Computed values

When wurtzite ZnTe (at 4 GPa) is calculated with LDA, the cell volume per atom is 25.1 A^3/atom. When ZnTe (P63mc) at ambient pressure is measured, the volume is 27.59 Å³/atom (diffraction).
When Sc2In2YN5 in Imm2 is calculated with LDA, the cell volume per atom is 12.1 A^3/atom.
When SnZnO2 in No. 187 is calculated with PBE, the cell volume per atom is 15.8 A^3/atom.
We ran PBEsol on MgCuAl4O8 in No. 216 (+1% uniaxial strain along [001]) and found that its cell volume per atom is 9.5 A^3/atom.
When TiV2NbO8 in No. 6 is calculated with PBEsol, the cell volume per atom is 16.8 A^3/atom.
We ran PET-OMat-S (machine-learned potential) on Cu2ZnSnS4 in I-4 (+1% biaxial strain in the (001) plane) and found that its cell volume per atom is 20.5 A^3/atom. Experimentally, unstrained Cu2ZnSnS4 (I-4) has a volume of 20.02 Å³/atom (293 K, diffraction).
When TaNbV2O10 in No. 6 (-0.5% biaxial strain in the (100) plane) is calculated with PET-OMat-S (machine-learned potential), the cell volume per atom is 16.4 A^3/atom.
We ran EAM (force field) on B2 AlCo in Pm-3m and found that its cell volume per atom is 13.1 A^3/atom.
We ran PBE on niningerite (MgS) (-1.5% biaxial strain in the (001) plane) and found that its cell volume per atom is 17.4 A^3/atom. In the lab, unstrained MgS (Fm-3m) shows a volume of 17.61 Å³/atom (diffraction).
We ran PBEsol on HfSiC2 in No. 186 and found that its cell volume per atom is 13.0 A^3/atom.
We ran r²SCAN on WCrO6 in Cmmm and found that its cell volume per atom is 13.9 A^3/atom.
We ran PBE+D3(BJ) on fluorite-type SiO2 in Fm-3m and found that its cell volume per atom is 7.9 A^3/atom. When SiO2 (P3221) is measured, the volume is 12.54 Å³/atom (diffraction).
When La2NiZnSb4 in No. 115 (-1.6% biaxial strain in the (110) plane) is calculated with PBE, the cell volume per atom is 25.2 A^3/atom.
When Sr2HfTiO6 in No. 38 is calculated with MACE-MPA-0+D3(BJ) (machine-learned potential), the cell volume per atom is 13.2 A^3/atom.
When Hf6NbC4N3 in No. 160 (-1% biaxial strain in the (11-20) plane) is calculated with PET-OMAD-S (machine-learned potential), the cell volume per atom is 11.6 A^3/atom.
When K2Hg3Ge2S8 in C2 is calculated with PBEsol, the cell volume per atom is 25.8 A^3/atom. Measurements on it find a volume of 25.76 Å³/atom (293 K, diffraction).
When zinc-blende CdS in No. 216 (at 8 GPa) is calculated with PET-MAD-S 1.6 (machine-learned potential), the cell volume per atom is 22.8 A^3/atom. As measured, CdS (F-43m) at ambient pressure has a volume of 24.81 Å³/atom (diffraction).
We ran PET-OMat-S (machine-learned potential) on Sn4GeS3Te2 in No. 160 and found that its cell volume per atom is 27.2 A^3/atom.
We ran PBEsol on In2S2Te in No. 109 and found that its cell volume per atom is 30.8 A^3/atom.
We ran Tersoff (force field) on SiC in No. 156 and found that its cell volume per atom is 10.5 A^3/atom. As measured, SiC (27-layer polytype, R3m) has a volume of 10.34 Å³/atom (diffraction).
We ran PET-OMAD-S (machine-learned potential) on Ti2GeSi3 in C222 (+1.5% uniaxial strain along [001]) and found that its cell volume per atom is 14.3 A^3/atom.
We ran PBEsol+D3(BJ) on MgZnBr4 in No. 65 and found that its cell volume per atom is 24.5 A^3/atom.
When wurtzite AlAs in P63mc is calculated with r²SCAN, the cell volume per atom is 23.0 A^3/atom. In experiments on AlAs (F-43m), the volume is 22.67 Å³/atom (diffraction).
We ran r²SCAN+D4 on AsSbSe3 in No. 62 and found that its cell volume per atom is 26.6 A^3/atom.